DFT-HSE06 run on monoclinic Ge3Ni6Pt2Si5 [Pm], neutral Va_Ni (site 5 of 6), 32-site supercell, all Δμ = 0 relative to the elemental phases (remark: doubtful: it includes the strain energy of another functional's geometry) finished: formation energy = 1.85 eV
r2SCAN50 run on ilmenite-type CaO3Sn, Se_Sn, 1 out of 6 finished: calculated largest energy gap near the Fermi level = 6.574 eV, calculated energy gap between occupied and unoccupied states = 6.574 eV; vs experimental value: undoped CaO3Sn (R-3): band gap = 4.4 eV (powder, optical absorption)
DFT-r2SCAN run on CoPt, (10-10)-oriented slab, thickness of about 9 Å, with substitution of the outermost Pt by Al finished: density of electronic states g(E) within roughly 0.2 eV on either side of the Fermi level = 0.741 states/eV per atom, electron spin polarization in an energy window around E_F = -51.07 %, largest local magnetic moment (spin contribution) = 2.134 μ_B
AM05 run on FeCoPt [P-6m2] finished: net spin moment = 1.63 Bohr magnetons per atom
DFT-HSE06 run on LaScNi4 [F-43m], neutral La vacancy, 24-atom cell, from the pure elements (remark: doubtful: it includes the strain energy of another functional's geometry) finished: formation energy = -0.21 eV
DFT-r2SCAN run on orthorhombic CuGaTe2 [Fdd2] finished: mean atomic volume = 27.3 Å3/atom
DFT-PBEsol run on tetragonal AgAlSiTe4 [I-4], neutral Va_Al, 35-site supercell, all Δμ = 0 relative to the elemental phases finished: formation energy = 2.49 eV
DFT-r2SCAN run on orthorhombic B3RhW3 [Cmcm], S_B (next to 2 B), 1 out of 18 finished: density of electronic states g(E) within roughly 0.4 eV on either side of the Fermi level = 0.372 states/eV per atom
optB88-vdW run on trigonal Au2Ca2PSb [P3m1], neutral Va_Ca (site 1 of 2), 24-site supercell, all Δμ = 0 relative to the elemental phases (remark: doubtful: it includes the strain energy of another functional's geometry) finished: formation energy = 2.51 eV
r2SCAN+D3(BJ) run on monoclinic H3I6Sc2Y [Cm] finished: mean atomic volume = 24.7 Å3/atom
DFT-r2SCAN run on cubic AuInLaSr [F-43m], neutral Va_Sr, 32-site supercell finished: mean outward relaxation of the nearest neighbours around the defect = 0.041 Å, largest displacement magnitude among host-lattice atoms = 0.189 Å
DFT-HSE06 run on AgMgZr, (110)-oriented slab, film thickness ~12 Å, plane indexed on the ordered lattice, Zn replacing the outermost Ag atoms finished: calculated band gap = 0.00 eV
DFT-r2SCAN run on orthorhombic CdO3Sr2 [Imm2] finished: calculated largest energy gap near the Fermi level = 2.050 eV, calculated energy gap between occupied and unoccupied states = 2.050 eV
OFR2 run on monoclinic Au3CuMg [C2/c] finished: density of electronic states g(E) within roughly 0.4 eV on either side of the Fermi level = 0.296 states/eV per atom
DFT-r2SCAN run on orthorhombic Ga4InLa2Pt3 [C222], Sn_Ga (site 1 of 3), 1 out of 12 finished: cell length a = 6.191 Å, unit-cell edge length b = 6.185 Å, cell length c = 10.74 Å, average nearest-neighbor distance at the 4-coordinate dopant site = 2.658 Å, volumetric strain based on volume per atom = 1.281 %
DFT-HSE06 run on tetragonal InTeZr(1 0 0) surface [I4/mmm], 8.0-Å-thick slab (remark: doubtful: it includes the strain energy of another functional's geometry) finished: E_surf = 0.98 J/m^2
DFT-HSE06 run on hexagonal AsC2GeZr4(11-20) surface [P-6m2], 5.0-Å-thick slab finished: work function = 3.45 eV
HISS run on hexagonal AgCuGa [P-6m2] finished: density of electronic states g(E) within roughly 0.4 eV on either side of the Fermi level = 0.240 states/eV per atom
DFT-HSE06 run on trigonal CHfN2Ti2 [P-3m1], S_N (site 3 of 3), 1 out of 16 finished: density of electronic states g(E) within roughly 0.4 eV on either side of the Fermi level = 0.277 states/eV per atom
HSE03 run on tetragonal GaNi5Se8 [I-4m2], neutral Ni_i, 28-site supercell finished: density of electronic states g(E) within roughly 0.4 eV on either side of the Fermi level = 0.521 states/eV per atom
r2SCAN+D3(BJ)-ATM run on hexagonal InScZr [P63/mmc] finished: mean atomic volume = 22.3 Å3/atom
DFT (LDA) run on monoclinic CsGaSe2(1 0 0) surface [C2/c], 10.5-Å-thick slab finished: electron affinity = 2.69 eV
DFT-r2SCAN run on monoclinic Se4Ti3(0 1 0) surface [C2/m], 8.7-Å-thick slab finished: density of electronic states g(E) within roughly 0.2 eV on either side of the Fermi level = 0.776 states/eV per atom
r2SCAN+rVV10 run on hexagonal Ge2HfNi3(10-10) surface [P63/mmc], 7.0-Å-thick slab (remark: doubtful: it includes the strain energy of another functional's geometry) finished: E_surf = 2.04 J/m^2